Simulation summary

| Compound | Symmetry | measured | Functional | Volume per atom [Å^3/atom] |
|---|---|---|---|---|
| orthorhombic Cr-Ir compound CrIr5 | Cmmm | - | MACE-MPA-0 (machine-learned potential) | 14 |
| monoclinic Sc6AsS5 | C2/m | - | PBEsol | 18 |
| monoclinic PtTa2S4Se2 | C2/m | - | r2SCAN+D3(BJ) | 20 |
| cubic Mg-Ga compound Mg3Ga | Pm-3m | - | r2SCAN+SOC | 20 |
| orthorhombic CuC4N3 | Ima2 | - | HSE06+D3 | 15 |
| orthorhombic Hf-Zr-Tl-Ga compound HfZr2Tl6Ga3 | Fmmm | - | PET-MAD-S 1.6 (machine-learned potential) | 22 |
| LaCuSTe | P21/c | volume 23.46 Å³/atom (153 K, diffraction) | r2SCAN+SOC | 24 |
| cubic tin platinum germanide SnPtGe | F-43m | - | PBEsol | 20 |